First-principles data

Ni$_{4}$Ir$_{2}$FeGe (space group P4/mmm), (100)-plane biaxial strain: -0.5%
functional: GGA-PBE
total magnetic moment per atom: 0.69 μB/atom

KLaRu2Se6 (space group P4/mmm)
functional: vdW-DF-cx
remark: doubtful
total magnetic moment per atom: 0.19 μB/atom

BaSrCr4O8 (space group Immm)
functional: PBE+U
total magnetic moment per atom: 0.00 μB/atom

VHfS$_{4}$, ultrathin sheet, ε$_{yy}$ = +1.6%, other strain components zero, y in-plane and ⊥ shortest lattice vector
functional: LDA
total magnetic moment per atom: 0.15 μB/atom

AgNiHfO4 (space group Imma)
functional: PBE+U
total magnetic moment per atom: 0.14 μB/atom

NiFe (space group Pm$\bar{3}$m)
functional: GGA-PBE
total magnetic moment per atom: 1.76 μB/atom
experiment: Fe0.5Ni0.5 (alloy, Fm-3m): saturation moment per atom 1.56 μB (single crystal, 300 K, disordered, volume magnetization)

IrLaBa$_{2}$O$_{6}$ (space group R$\bar{3}$), (0001)-plane biaxial strain: +1.2%
functional: revPBE
total magnetic moment per atom: 0.20 μB/atom

rhombohedral lanthanum chromium oxide
functional: GGA-PBE
total magnetic moment per atom: 0.00 μB/atom

VNb$_{3}$O$_{8}$ (space group Cmmm)
functional: optB88-vdW
remark: not the ground state
total magnetic moment per atom: 0.25 μB/atom

FeWS3Se (space group P3m1), at 1 GPa
functional: LDA
total magnetic moment per atom: 0.27 μB/atom

Bi$_{2}$PrO$_{4}$Cl (space group P4/mmm)
functional: r²SCAN
remark: doubtful: the cells may be in different spin or electronic states, so their differences needn't come from the stated change
total magnetic moment per atom: 0.24 μB/atom

VTiO$_{4}$ (space group I$\bar{4}$m2), initial space group Imm2
functional: LDA
total magnetic moment per atom: 0.14 μB/atom

NbFeSn$_{2}$O$_{6}$ (space group Pmm2), under uniaxial strain of -1.6% in the [010] direction
functional: rev-vdW-DF2
total magnetic moment per atom: 0.50 μB/atom

Ga$_{10}$NiEu$_{2}$ (space group I4/mmm)
functional: PBE+U
total magnetic moment per atom: 0.00 μB/atom

CrHfN$_{2}$ (space group Imm2), constrained to the HfMoN$_{2}$ lattice
functional: GGA-PBE
total magnetic moment per atom: 0.50 μB/atom

Fe$_{2}$Mn (space group P$\bar{3}$m1)
functional: GGA-PBEsol
total magnetic moment per atom: 1.73 μB/atom

Co$_{2}$Mn$_{3}$LiO$_{8}$ (space group Cm)
functional: PBE+U
total magnetic moment per atom: 0.71 μB/atom

Ni$_{2}$FeO$_{3}$ (space group P$\bar{3}$m1)
functional: GGA-PBEsol
remark: not the ground state; doubtful
total magnetic moment per atom: 1.15 μB/atom

MnCoGe (space group Pnma)
functional: GGA-PBE
total magnetic moment per atom: 1.25 μB/atom
experiment: saturation moment per atom 1.387 μB (polycrystal, 5 K, SQUID magnetometry)

silver chromite (space group C2/m), -3% biaxial strain in (100), no Poisson relaxation
functional: optB88-vdW
total magnetic moment per atom: 0.00 μB/atom

AlRuLa$_{2}$O$_{6}$ (space group I4/m)
functional: WC
total magnetic moment per atom: 0.10 μB/atom

Co$_{3}$Fe (space group Pmm2), (010)-plane biaxial strain: -2%
functional: optB86b-vdW
total magnetic moment per atom: 1.77 μB/atom

Cr$_{2}$Ag$_{4}$O$_{5}$ (space group Fddd)
functional: r²SCAN
total magnetic moment per atom: 0.00 μB/atom

Ni$_{3}$PtFe$_{2}$Mn$_{2}$ (space group Amm2), under uniaxial strain of +0.5% in the [100] direction
functional: WC
total magnetic moment per atom: 1.78 μB/atom

Ni$_{2}$PdPt$_{3}$Fe$_{2}$ (space group Pmm2), constrained to the Fe$_{2}$Co$_{3}$PdNi$_{2}$ lattice
functional: WC
total magnetic moment per atom: 1.08 μB/atom

CoPd4Ga2 (space group Pnma)
functional: GGA-PBE
total magnetic moment per atom: 0.00 μB/atom

Co$_{2}$RhRu (space group P3m1), +1.5% biaxial strain in (0001), no Poisson relaxation
functional: PW91
total magnetic moment per atom: 0.77 μB/atom

BaCaV2O7 (space group Immm)
functional: r²SCAN
total magnetic moment per atom: 0.00 μB/atom

YScV2O6 (space group P-3m1), spins ferromagnetic
functional: WC
total magnetic moment per atom: 0.32 μB/atom

FeCo2Ni (space group P4/mmm), +0.5% biaxial strain in the (100) plane
functional: GGA-PBE
total magnetic moment per atom: 1.60 μB/atom

Mo$_{2}$F$_{5}$ (space group C2/c), constrained to the Cr$_{2}$F$_{5}$ lattice
functional: LDA
remark: doubtful
total magnetic moment per atom: 0.33 μB/atom

VBiO$_{2}$Se$_{2}$ (space group Cmmm), constrained to the BiTaO$_{2}$Se$_{2}$ lattice
functional: optB88-vdW
total magnetic moment per atom: 0.10 μB/atom